Zn5SeTe4 [C2/m] by revPBE => near-Fermi-level density of states (DOS, window half-width ≈ 0.2 eV) 0.315 states/eV per atom
ordered Zn0.4Cd0.6S0.8Te0.2 [I-4m2, tetragonal] by DFT-PBEsol => stiffness matrix element C13 53.87 GPa, stiffness matrix element C33 77.96 GPa, stiffness matrix element C44 21.39 GPa, νH 0.362, polycrystalline longitudinal sound velocity 4.173 km s⁻¹, polycrystalline transverse sound velocity 1.938 km s⁻¹
chalcopyrite magnesium silicon phosphide, uniaxial strain ∥ [001]: +1.6% by GW (G0W0@PBE) => theoretical minimum direct band gap 2.041 eV; vs experiment: unstrained MgSiP2 (chalcopyrite, I-42d): band gap 2.03 eV (298 K, pseudodirect, E perpendicular to c, photoconductivity)
LaPd2Ge2 [I4/mmm, tetragonal] by DFT-PBEsol => formation enthalpy -0.89 eV atom⁻¹
NiFe [Pm-3m, cubic] by DFT-r2SCAN => V/N 11.4 A^3/atom; vs experiment: NiFe (P4/mmm): volume 11.49 Å³/atom (diffraction)
Pr2CoZrO6 [Fm-3m, cubic] by DFT-PBE => total magnetic moment per atom 0.50 μB per atom
NiB [P63/mmc], +1% biaxial strain in the (0001) plane by DFT-PBEsol => lowest q = 0 optical phonon frequency ν_opt (minus sign if imaginary) 203.5 cm^-1
VAg3 [Pm-3m, cubic], uniaxial strain ∥ [111]: -0.5% by DFT (LDA) => near-Fermi-level density of states (DOS, window half-width ≈ 0.2 eV) 0.772 states/eV per atom, ⟨vF⟩ 3.246 10⁵ m/s, electron spin polarization in an energy window around EF 32.35 %, maximum spin magnetic moment on a single atom 2.622 Bohr magnetons
TiVO4 [Pmn21, orthorhombic] by PBE+U => maximum spin magnetic moment on a single atom 1.037 Bohr magnetons
ordered W0.5Mo0.5S2 [P-6m2, hexagonal], +1% (0001) biaxial strain by r²SCAN+rVV10 => me* 0.62 m_e
In2Ga3AlAs6 [Cm, monoclinic], +1% (001) biaxial strain by DFT-HSE06 => theoretical energy gap 0.92 eV
cubic tin telluride by B3PW91 => theoretical minimum direct band gap 0.309 eV; vs experiment: band gap 0.18 eV (NaCl type, at L)
W2MoTe2SSe3, isolated sheet by PW91 => hole effective mass (harmonic mean over directions) 0.554 m_e
c-boron phosphide, -3% (001) biaxial strain by DFT-PBEsol (remark: without LO-TO splitting) => ω_max(Γ) 848 cm^-1; vs experiment: unstrained BP (zinc blende, F-43m): highest zone-centre phonon 794 cm⁻¹ (300 K, Raman scattering)
ordered Ta0.4Nb0.6N [C2/m, monoclinic], at a pressure of 4 GPa by DFT-r2SCAN => V/N 10.6 A^3/atom
Co2NiRh2CuAl6 [Pmm2, orthorhombic] by DFT-PBEsol => V/N 12.3 A^3/atom
LiCrS2 [C2/m, monoclinic], +0.8% (001) biaxial strain by DFT-HSE06 => total magnetic moment per atom 0.00 μB per atom
ilmenite-type lithium tantalate by DFT-PBE => mass density 6.794 g/cm3, mean distance to the closest neighbouring atom 1.973 Å, unit cell dimension a 5.255 Å, lattice constant c 14.46 Å, average Ta-site bond length (3 nearest neighbors) 1.926 Å; vs experiment: LiTaO3 (trigonal, R3c): density 7.45 g/cm³ (single crystal, 298 K)
yttrium tantalate [P21/c, monoclinic], at the lattice parameters of LaTaO4 by DFT-PBE => mean distance to the closest neighbouring atom 2.010 Å, average Y-site bond length (8 nearest neighbors) 2.586 Å
In3P2As [Pmm2], +1% biaxial strain in the (001) plane by PBE0 => theoretical energy gap 1.55 eV
zirconium nitride [P63/mmc, hexagonal], +3% (0001) biaxial strain by DFT (LDA) => lowest q = 0 optical phonon frequency ν_opt (minus sign if imaginary) 169.9 cm^-1
Tl4SnS4 [P-43m, cubic] by DFT-r2SCAN (remark: doubtful: it includes the strain energy of another functional's geometry) => formation enthalpy -0.41 eV atom⁻¹
Si2CGe [P3m1, trigonal], at a pressure of 4 GPa by GFN1-xTB (tight binding) => V/N 16.1 A^3/atom
iron digermanide [P4/mmm, tetragonal] by DFT-PBE (remark: without LO-TO splitting) => ω_max(Γ) 289 cm^-1
LiMg [P4/mmm], on the lattice of LiBi by vdW-DF => stiffness matrix element C44 17.70 GPa
Ru2PtCoAl2 [P4mm, tetragonal] by SevenNet-0 (machine-learned potential) => stiffness matrix element C44 69.07 GPa, νH 0.399, polycrystalline longitudinal sound velocity 4.936 km s⁻¹, polycrystalline transverse sound velocity 2.028 km s⁻¹, Debye temperature derived from elastic moduli 287.1 K
Ir2NiCuAl4 [Cmmm, orthorhombic], +2.4% [010] uniaxial strain, lateral dimensions fixed by LDA (VWN) => near-Fermi-level density of states (DOS, window half-width ≈ 0.2 eV) 0.336 states/eV per atom
K2PtSeS [Pmmm, orthorhombic], -1.6% (001) biaxial strain by PBE0@PBE => theoretical minimum direct band gap 3.424 eV
gallium selenide, isolated sheet, -1.5% in-plane uniaxial strain perpendicular to the shortest lattice vector by HSE06@PBE => theoretical energy gap 2.71 eV
niobium arsenide [I41md, tetragonal] by DFT-PBE => stiffness matrix element C44 80.21 GPa
berndtite (tin disulfide) [P-3m1, trigonal] by DFT (LDA) (remark: doubtful: it includes the strain energy of another functional's geometry) => relative total energy (Fd-3m phase taken as zero) -6.50 meV per atom
antiperovskite Ca3PbO, uniaxial strain ∥ [110]: +2% by r²SCAN+rVV10 (remark: doubtful: the gap is so narrow that the bands may be crossed or inverted) => theoretical minimum direct band gap 0.026 eV